Within GGA-PBEsol, a V(Sb)[0] center in GaSr2SbO6 (I4/m, tetragonal) (40-atom supercell, referenced to the pure elements) is found to have a formation energy of 12.0 eV. Within rev-vdW-DF2, 3R-WS2 is found to have a calculated smallest direct gap of 1.892 eV. Experiment gives it a smallest direct gap of 2.06 eV (3R, 77 K, A exciton transition energy, exciton binding not added). Within GGA-PBEsol, the (010) surface of TaNb2C3 (Immm) (8.9 Å film) is found to have a surface energy of 1.8 J/m². The (11-20) facet of Al2PAs (P3m1, trigonal) (7.9 Å thick) was studied in PBE+D3(BJ), where its ionization potential equals 5.7 eV. Within PET-OMAD-S (machine-learned potential), a V(Ga)[0] center in GaZn2Zr (P4/mmm, tetragonal) (32-atom supercell, referenced to the pure elements) is found to have a formation energy of 2.4 eV. The (11-20) facet of CaSrBr4 (R-3m, rhombohedral) (7.8 Å thick) was studied in DFT-LDA, where its ionization potential equals 5.4 eV. Within optB86b-vdW, Ti7CN6 (R-3m) (remark: doubtful: it includes the strain energy of another functional's geometry) is found to have a formation energy of -1.8 eV per atom. Within HSE06@PBE, the (010) facet of Al2In2BAs5 (Cm, monoclinic) (4.0 Å thick) is found to have a calculated smallest direct gap of 2.212 eV. Within GGA-PBEsol, In2AlPAs2 (Imm2) is found to have a bulk modulus of 65 GPa. A sheet of BN (P-6m2, hexagonal) (3L) was studied in rev-vdW-DF2, where its ionization potential equals 6.0 eV. Within PBE+D3(BJ), a neutral Ge vacancy in a sheet of GeS2 (36-atom cell) is found to have an ionization potential of 5.8 eV. The (110) surface of LaTh3Zn2 (Fmm2) (7.3 Å film) was studied in GGA-PBEsol, where its density of states within about 0.2 eV of the Fermi level equals 1.298 states/eV per atom. Ir3Ni3Pd2Si8 (Cm, monoclinic) was studied in GGA-PBE, where its density of states within about 0.4 eV of the Fermi level equals 0.262 states/eV per atom. Within GGA-PBEsol, a (110) film of AlAs (thickness of about 14 Å, with substitution of the outermost As by N) is found to have a mean distance to the nearest neighbour of 2.234 Å, a height between the outermost atoms of 10.63 Å and a distance from a replaced site to the nearest atom of the rest of the film of 1.858 Å. The (010) facet of GeSnO4 (Cmmm, orthorhombic) (6.6 Å thick) was studied in GGA-PBEsol, where its surface energy equals 0.9 J/m². NbFeO4 (Cmmm, orthorhombic) was studied in GGA-PBEsol (remark: not the ground state), where its lowest optical phonon at the zone centre (negative if imaginary) equals 69.25 cm⁻¹. Within HSE06@PBE, SrPbF4 (R-3m) is found to have a calculated band gap of 6.0 eV. Within GGA-PBEsol, the (110) facet of cubic BP (20.9 Å thick) is found to have an ionization potential of 5.5 eV. A V(In)[0] center (site 1 of 4) in Ga2In4P3As3 (P1, triclinic) (24-atom supercell, referenced to the pure elements) was studied in PET-MAD-S 1.6+D3(BJ) (machine-learned potential), where its formation energy equals 4.2 eV. SnHfS4 (P2/m, monoclinic) was studied in PBE+D3(BJ), where its volume equals 22 Å³ per atom. Within GGA-PBEsol, the (110) facet of L10 GaTi (P4/mmm, tetragonal) (3.9 Å thick) is found to have a density of states within about 0.2 eV of the Fermi level of 2.108 states/eV per atom. Within r²SCAN, an O(i)[0] center in TiZrH4 (C2/m, monoclinic) (24-atom host supercell) is found to have a density of states within about 0.4 eV of the Fermi level of 0.345 states/eV per atom. Within AM05, ZrHfGeSiO8 (I-4, tetragonal) (remark: doubtful) is found to have a hole mass (harmonic mean over directions) of 1.481 m_e. Within GGA-PBEsol, t-ZrO2 (-0.5% biaxial strain in the (001) plane) is found to have a lattice constant a of 3.569 Å and a lattice constant c of 5.187 Å. Experimentally, unstrained ZrO2 (P42/nmc) has a = 3.599, c = 5.159 Å (powder X-ray diffraction). The (11-20) facet of CuPt-ordered GaInP2 (8.0 Å thick) was studied in GGA-PBEsol, where its ionization potential equals 5.3 eV. Within vdW-DF-C09, a Bi(Ge)[0] center in GeBiSbS4 (R3m, rhombohedral) (28-atom host supercell) is found to have a calculated widest gap near the Fermi level of 0.216 eV and a calculated gap between filled and empty levels of 0.000 eV. A Co(Ru) center in marcasite-type RuSb2 (site fraction 1/8) was studied in GGA-PBEsol, where its net spin moment of the cell equals 0.998 μB and its largest spin moment on one atom equals 0.673 μB. The (10-10) facet of CuAl2 (P-3m1, trigonal) (7.5 Å thick) was studied in PET-OMat-S (machine-learned potential), where its surface energy equals 1.0 J/m². The (11-20) facet of AlGaO3 (R3m, rhombohedral) (10.8 Å thick) was studied in MACE-MPA-0 (machine-learned potential), where its surface energy equals 1.2 J/m². Within HSE, a Pb(In) center (site 1 of 2) in Ga2In2Se3Te (P3m1, trigonal) (site fraction 1/8) (remark: doubtful: the step to a band edge, which was taken from another method's bands, may not hold here) is found to have a calculated gap between filled and empty levels of 0.000 eV. Within PBE+D3(BJ), a Ga(Te)[0] center (site 1 of 2) in Ga4Te2SeS (P3m1, trigonal) (32-atom host supercell) is found to have a calculated gap between filled and empty levels of 0.000 eV. Ti2ZrHfO8 (Pm, monoclinic) was studied in GGA-PBE (remark: doubtful: it includes the strain energy of another functional's geometry), where its formation energy equals -3.1 eV per atom.